Simulation summary

At the r²SCAN level, Ti2CoAl5 (P4/mmm, tetragonal) (at 1.5 GPa) shows a net magnetization of 0.2 μB/atom.

At the optB86b-vdW+SOC level, CoNi2In (I-4m2, tetragonal) shows a net magnetization of 0.5 μB/atom.

At the r²SCAN level, LiMgCoPb (F-43m, cubic) (remark: doubtful) shows a net magnetization of 0.4 μB/atom.

At the PBEsol level, CsMnOsO6 (P312, trigonal) shows a net magnetization of 0.4 μB/atom.

At the HSE06 level, BaFeSbO6 (P312) (spins alternating (0001) planes) shows a net magnetization of 0.0 μB/atom.

At the PBEsol level, TiMn2Mg (P4/mmm, tetragonal) (remark: doubtful) shows a net magnetization of 0.9 μB/atom.

At the r²SCAN level, B2 NiMn (+2% [001] uniaxial strain) shows a net magnetization of 2.4 μB/atom.

According to mBEEF, UBiTe (P4/nmm, tetragonal) has a net magnetization of 0.9 μB/atom. In the lab, it shows a saturation moment per atom of 0.7333 μB (single crystal, along c, 2 K, VSM magnetisation against field).

According to r2SCAN+rVV10, Fe3SnSe2 (P63/mmc) has a net magnetization of 1.3 μB/atom.

At the HISS level, TaRuCoGa (F-43m, cubic) ((111) biaxial strain, ε = +1%) shows a net magnetization of 0.2 μB/atom.

At the r²SCAN level, PtPd3Ni4 (I4/mmm) shows a net magnetization of 0.6 μB/atom.

According to MS-PBEl, MnGe2 (I4/mcm, tetragonal) has a net magnetization of 0.6 μB/atom.

According to r²SCAN, CoPt6Pd5 (Cmmm, orthorhombic) (lattice fixed to that of CoPt6Ni5) has a net magnetization of 0.3 μB/atom.

At the r²SCAN level, MoPt2Co (Cmcm, orthorhombic) shows a net magnetization of 0.5 μB/atom.

At the MVS level, CaWMnP2 (I-4m2, tetragonal) (uniaxial [100] strain of +2%, laterally clamped) shows a net magnetization of 0.6 μB/atom.

At the LDA level, CsNiRhCl6 (P-31m, trigonal) (applied [11-20]–[1-100] shear of +4.5%) shows a net magnetization of 0.2 μB/atom.

According to PBEsol+SOC, MnFe2Ni (P4/mmm, tetragonal) ((001) biaxial strain, ε = +1.6%) (remark: doubtful) has a net magnetization of 0.8 μB/atom.

According to rMS-RPBEl, FePt6Ag (P4/mmm, tetragonal) has a net magnetization of 0.6 μB/atom.

At the r²SCAN level, Hf3NbCu4 (P4/mmm, tetragonal) (remark: doubtful) shows a net magnetization of 0.2 μB/atom.

At the HSE06 level, LaSm3N4 (Pm-3m, cubic) (uniaxial [110] strain of -3.6%, laterally clamped) shows a net magnetization of 1.9 μB/atom.

According to PBEsol, Cr4Cu2CN (Pmm2) (+1.5% uniaxial strain along [001], other dimensions held) (remark: doubtful) has a net magnetization of 0.0 μB/atom.

According to WC, MnHg3Se4 (P-43m, cubic) (antiferromagnetic order between adjacent (001) planes) has a net magnetization of 0.0 μB/atom.

According to PBEsol, Mg2V3O8 (C2/m, monoclinic) ((001) biaxial strain, ε = -3%) has a net magnetization of 0.1 μB/atom.

According to MS-B86bl, FeIr3 (Pm-3m, cubic) has a net magnetization of 0.8 μB/atom.

At the LDA level, TiMn2Se6 (P-3m1, trigonal) shows a net magnetization of 0.6 μB/atom.

According to HSE06, CoAgRu6 (P2/m, monoclinic) (lattice fixed to that of CoAgCu6) has a net magnetization of 0.3 μB/atom.

According to rVV10, C10H24Cu2N4O8 (P-1, triclinic) (remark: not the ground state) has a net magnetization of 0.0 μB/atom.

At the r²SCAN level, EuHCl (P4/nmm) (-0.5% uniaxial strain along [110]) shows a net magnetization of 2.3 μB/atom.

According to TASK, Ba3HfMn2O9 (P3m1, trigonal) has a net magnetization of 0.0 μB/atom.

According to r²SCAN, HfTa2Mn3 (I4/mmm, tetragonal) (I4/mmm configuration, 56% heteroatomic pairs) (remark: doubtful: the cells may be in different spin or electronic states, so their differences needn't come from the stated change) has a net magnetization of 0.1 μB/atom.

At the HSE06 level, Ti2Mn2Ir2GaSi (C222) (spins parallel) shows a net magnetization of 0.1 μB/atom.

At the r2SCAN+rVV10 level, Fe4STe3 (P4mm, tetragonal) ((001) biaxial strain, ε = +1.5%) shows a net magnetization of 1.4 μB/atom.